Crystal, Space group, System, Theory, Remark, Calculated bandgap energy [eV], measured
Ni3Sn2, Pnma, "(100) surface, 10.6 Å film", DFT-r2SCAN, -, 0.00, -
w-boron nitride, -, "(11-20) slab, 7.6 Å thick film", DFT-PBEsol, -, 3.90, "bulk BN (hexagonal, P63/mmc): band gap = 6.4 eV (approximate)"
CuAl2-type Zr₂Ni, -, "(101) slab, 10.2 Å thick film", DFT-PBEsol, -, 0.00, "bulk Zr2Ni (I4/mcm): band gap = 0 eV (a metal, no gap)"
monoclinic zirconium dioxide, -, -, DFT (LDA), -, 3.48, "band gap = 5.83 eV (monoclinic, direct)"
RuOs, "C2/m, #12", -, DFT-PBE, -, 0.00, -
Cd₂HgSTe₂, "Imm2, #44", "(010) slab, 8.9 Å thick film", PBE0@PBE, -, 2.30, -
BaAlSi, "P-6m2, #187", "(11-20) slab, 6.4 Å thick film", DFT-r2SCAN, -, 0.00, -
Ta₂O₅ (tantala), "Cmmm, #65", "(010) slab, 13.0 Å thick film", HSE06@PBE, -, 2.84, bulk Ta2O5 (phase not stated): band gap = 4.0 eV (approximate)
GeSiO4, P21/c, -, HSE06@PBE, -, 4.56, -
In3P2Sb, Imm2, -, DFT-PBE, -, 0.00, -
In (indium), "P6₃/mmc, #194", "(10-10) slab, 8.6 Å thick film", DFT-r2SCAN, -, 0.00, "bulk In (I4/mmm): band gap = 0 eV (a metal, no gap)"
HfSiTe4, Cmc21, "(110) surface, 3.8 Å film", DFT-HSE06, -, 2.16, -
In3GaSe4, Pm, "sheet, 2 layers", DFT-HSE06, -, 1.82, -
Al₅P₃N₂, "R3m, #160", -, DFT-HSE06, -, 0.67, -
rutile titanium dioxide, -, "(100) slab, 9.2 Å thick film", HSEsol, -, 3.98, "bulk TiO2 (rutile, P42/mnm): band gap = 3.0 eV (direct)"
TaC (tantalum carbide), -, "(001) surface slab, ≈11 Å thick, Ta → V substitution at the outermost Ta sites", DFT-r2SCAN, -, 0.00, -
Ga6P5N, P31m, -, revPBE+D3(BJ), -, 0.74, -
Sc3Al2N5, Immm, -, DFT-PBE, -, 0.58, -
CaMgSi, P-6m2, "(11-20) surface, 4.6 Å film", vdW-DF-C09, -, 0.00, bulk CaMgSi (Pnma): band gap = 0.26 eV (photoemission)
GeSi₅, "P3m1, #156", "(11-20) slab, hydrogen-terminated film, 7.8 Å thick", optB88-vdW, -, 1.32, -
3C-germanium carbide, -, -, DFT-PBE, -, 1.64, -
Ti (titanium), -, "(0001) surface slab, ≈12 Å thick, Ti → Cu substitution at the outermost Ti sites", vdW-DF-cx, -, 0.00, -
HfZrS₂Se₂, -, atomically thin sheet, HSEsol, -, 1.08, -
LiMgFe4O8, F-43m, -, DFT-PBEsol, not the ground state, 0.00, -
GaAlAs2, P3m1, "(11-20) surface, 8.0 Å film", DFT-PBEsol, -, 1.41, -
Y2InGaAl2N6, P1, -, HSE06@PBE, -, 3.43, -
Ruddlesden-Popper barium orthoplumbate, -, -, revPBE+D3(BJ), -, 1.14, "band gap = 1.45 eV (powder, diffuse reflectance)"
Sc₂O₃ (scandia), "C2/m, #12", -, DFT-HSE06, -, 5.55, Sc2O3 (Ia-3): band gap = 6.3 eV
orthorhombic tridymite (silica), "C222₁, #20", "(110) slab, 4.4 Å thick film", DFT-PBE, -, 5.38, "bulk SiO2 (amorphous, fused silica): band gap = 8.9 eV"
CdI2-type hafnium diselenide, -, -, PBE0@PBE, -, 1.68, band gap = 1.13 eV (n-type)
Bi₂Sb₂PO₄Cl, "Cm, #8", -, HSE06@PBE, -, 1.65, -
TiSiC₂, "P3m1, #156", "(11-20) slab, 8.0 Å thick film", DFT-HSE06, -, 1.57, -